Computed values

With r2SCAN+rVV10, we obtain for PdIn₂SiSe₆ (space group P1̄) a density of 5.35 g/cm³, an energy above competing phases of 21 meV/atom and a cohesive energy of 3.62 eV/atom.
With r²SCAN, we obtain for BeCoS₂ (space group R3m) a formation energy of -0.8 eV/atom.
In experiments on ScBO3 (R-3c), the volume is 9.93 Å³/atom (diffraction). With r²SCAN, we obtain for calcite-type ScBO3 (space group R-3c) a volume of 10 Å³/atom.
Calculations on LiMn₄Ru₂Pt₄Cu (space group P4/mmm) with r²SCAN yield a magnetic moment of 0.0 μB/atom.
With r²SCAN, we obtain for LiTiO2 (space group I41/amd) a magnetic moment of 0.0 μB/atom.
With HSE06, we obtain for Mn₃WO₆ (space group R3̄) a calculated least direct gap of 3.04 eV, a density of 6.21 g/cm³ and an energy above competing phases of 18 meV/atom.
Calculations on spinel Y2MgS4 (space group Fd-3m) with HSEsol yield a formation energy of -2.1 eV/atom.
Calculations on Fe₂Ga₂Ge₃ (space group I4/mmm) with r²SCAN yield a largest atomic moment of 2.00 μB, a magnetisation of 0.00 T, a size of the spin polarisation at Fermi level of 0.00 % and a lead of parallel spins over the best other order of -119 meV per magnetic atom.
Calculations on NaSr₂ReO₆ (space group P2₁/c) with r²SCAN yield a calculated band gap of 2.6 eV.
With r²SCAN, we obtain for a (011)-oriented MgB₁₂H₁₀ surface (space group Imma) a surface energy of 0.4 J/m2.
With r2SCAN+U, we obtain for MnAlF₇ (space group C222₁) a bulk modulus of 41 GPa.
With r²SCAN, we obtain for the (015) surface of MnCo2B (space group Amm2) a surface energy of 2.1 J/m2.